First-principles data

ZnPbBiSb (space group Cc) | GGA-PBEsol | volume: 34 Å³/atom
La4Ga4SeS (space group C2/m) | GGA-PBEsol | density of states within about 0.2 eV of the Fermi level: 0.343 states/eV per atom | shear modulus (Hill average): 51.77 GPa | Young's modulus (Hill average): 126.4 GPa | Poisson's ratio (Hill average): 0.221 | longitudinal speed of sound in a polycrystal: 4.723 km/s | transverse speed of sound in a polycrystal: 2.826 km/s
TaNb3N4O4 (space group Cm) | r2SCAN meta-GGA (remark: without LO-TO splitting) | highest zone-center phonon frequency: 936 cm-1
Y2Zr2Zn3Cd (space group I4mm) | GGA-PBEsol | volume: 20 Å³/atom
Al4AsS3 (space group I4/mmm), uniaxial strain ε = +3.6% along [001] | HSEsol | lowest optical phonon at the zone centre (negative if imaginary): -117.0 cm⁻¹
AgAl5 (space group C2/m) | rev-vdW-DF2 | density of states within about 0.4 eV of the Fermi level: 0.370 states/eV per atom
ScInSnAl (space group Pmmm) | TM | formation energy: -0.4 eV/atom
BaPdZn2Sn (space group Imm2), at 2 GPa | GGA-PBEsol | lowest optical phonon at the zone centre (negative if imaginary): -44.58 cm⁻¹
theta-manganese mononitride | MACE-MPA-0 (machine-learned potential) | volume: 9 Å³/atom
Si5Ge (space group P21) | GGA-PBEsol | volume: 18 Å³/atom
Nb6C3N2 (space group C2/m) | vdW-DF2 | computed band gap: 0.0 eV
alpha′-CoFe, biaxial ε∥ = -1%, (111) plane | GGA-PBEsol | net magnetic moment: 2.2 μB/atom; vs lab value: unstrained Fe0.5Co0.5 (Pm-3m): saturation moment per atom = 2.42 μB (magnetization)